Within HLE16, the zinc zirconium fluoride ZnZrF6 (No. 148) (ε = +1.6% along [0001], all other strain components zero) is found to have an average electronic part of the relative permittivity of 1.917, a static refractive index n(0) averaged over directions of 1.385 and a n_e − n_o of 0.004.

Al3GaP2Sb2 (No. 5) was studied in DFT-PBEsol (remark: doubtful), where its average electronic part of the relative permittivity equals 11.34 and its static refractive index n(0) averaged over directions equals 3.368.

Within DFT-r2SCAN, NaAlH4 (Cmcm) is found to have an average electronic part of the relative permittivity of 2.676 and a static refractive index n(0) averaged over directions of 1.636.

Within DFT-r2SCAN, Li2AcBSeS3 (No. 8) is found to have an average electronic part of the relative permittivity of 5.452 and a static refractive index n(0) averaged over directions of 2.335.

the rubidium potassium selenide RbKSe5 (No. 8) was studied in EV93 (remark: doubtful), where its average electronic part of the relative permittivity equals 8.583 and its static refractive index n(0) averaged over directions equals 2.930.

Mg3Zn2S4Te (No. 1) was studied in r2SCAN+D3(BJ)-ATM, where its average electronic part of the relative permittivity equals 4.757 and its static refractive index n(0) averaged over directions equals 2.181.

the mercury lead selenide Hg3PbSe4 (No. 215) was studied in DFT-PBEsol (remark: doubtful), where its average electronic part of the relative permittivity equals 10.80 and its static refractive index n(0) averaged over directions equals 3.286.

Within r2SCAN+D3(BJ)-ATM, Be2SeTe (P-4m2) is found to have an average electronic part of the relative permittivity of 6.309, a static refractive index n(0) averaged over directions of 2.512 and a n_e − n_o of -0.002.

the lithium gold sulfide LiAuS (No. 67) was studied in DFT-r2SCAN, where its average electronic part of the relative permittivity equals 5.948 and its static refractive index n(0) averaged over directions equals 2.439.

Within AK13, monoclinic wolframite ScNbO4 (-2% [001] uniaxial strain) is found to have an average electronic part of the relative permittivity of 5.006 and a static refractive index n(0) averaged over directions of 2.237.

Within EV93, the magnesium tin bromide MgSnBr6 (No. 148) (under biaxial strain of -3% in the (0001) plane) is found to have an average electronic part of the relative permittivity of 4.524 and a static refractive index n(0) averaged over directions of 2.127.

the sodium silver gold carbide Na3Ag2AuC6 (No. 12) was studied in DFT-r2SCAN, where its average electronic part of the relative permittivity equals 4.131 and its static refractive index n(0) averaged over directions equals 2.033.

orthorhombic BeSiN2 (Pna21) (at 2.5 GPa) was studied in r2SCAN+D3(BJ)-ATM, where its average electronic part of the relative permittivity equals 4.264 and its static refractive index n(0) averaged over directions equals 2.065.

Within SG4, the lanthanum yttrium scandium oxide La2YScO6 (No. 146) is found to have an average electronic part of the relative permittivity of 4.613, a static refractive index n(0) averaged over directions of 2.148 and a n_e − n_o of -0.049.

the lead tin zinc selenide Pb2SnZnSe4 (No. 6) was studied in DFT-PBEsol (remark: doubtful), where its average electronic part of the relative permittivity equals 10.48 and its static refractive index n(0) averaged over directions equals 3.238.

Al7PAs4Sb2 (R3m) was studied in DFT-PBEsol (remark: doubtful), where its average electronic part of the relative permittivity equals 10.18, its isotropic average of the lattice thermal conductivity tensor at 300 K equals 25.17 W/mK, its κ_L (⊥ c, 300 K) equals 29.80 W/mK, its κ_L along the c axis at 300 K equals 15.93 W/mK, its mean phonon thermal conductivity κ_ph at 300 K, excluding phonon-isotope scattering equals 25.37 W/mK and its static refractive index n(0) averaged over directions equals 3.190.

Within DFT-PBEsol, Cs3KAu2AsP (No. 6) (under biaxial strain of -2% in the (001) plane) (remark: doubtful) is found to have an average electronic part of the relative permittivity of 7.641 and a static refractive index n(0) averaged over directions of 2.764.

Within DFT-PBEsol, In2AlGa2P4As (No. 8) (remark: doubtful) is found to have an average electronic part of the relative permittivity of 10.97 and a static refractive index n(0) averaged over directions of 3.312.

Within DFT-PBEsol, Rb2InSbTe4 (No. 10) (fixed Rb2YSbTe4 cell) (remark: doubtful) is found to have an average electronic part of the relative permittivity of 11.10 and a static refractive index n(0) averaged over directions of 3.332.

Sb2O5 (Fdd2) (+2% biaxial strain in the (001) plane) was studied in DFT-PBEsol (remark: doubtful), where its average electronic part of the relative permittivity equals 4.858 and its static refractive index n(0) averaged over directions equals 2.204. Experiment gives unstrained Sb2O5 (C2/c) a refractive index of 2 (at 589 nm).

the cesium zinc indium chloride CsZnInCl6 (No. 149) was studied in DFT-PBEsol, where its average electronic part of the relative permittivity equals 2.868, its static refractive index n(0) averaged over directions equals 1.694 and its n_e − n_o equals -0.120.

La2OTeS (No. 46) was studied in DFT-r2SCAN, where its average electronic part of the relative permittivity equals 6.787 and its static refractive index n(0) averaged over directions equals 2.605.

the sodium gold aluminum selenide NaAuAl2Se4 (No. 82) was studied in DFT-PBEsol (remark: doubtful), where its average electronic part of the relative permittivity equals 7.080 and its static refractive index n(0) averaged over directions equals 2.661.

Within r2SCAN+D3(BJ), β-Si3N4 (P63/m) (-1.5% uniaxial strain along [11-20]) is found to have an average electronic part of the relative permittivity of 4.000 and a static refractive index n(0) averaged over directions of 2.000. Experiment gives Si3N4 (β, P63/m) a refractive index of 2.05 (at 589 nm, least principal value, depends strongly on additives or impurities). Experiment gives unstrained Si3N4 (P63/m) an electronic permittivity of 4.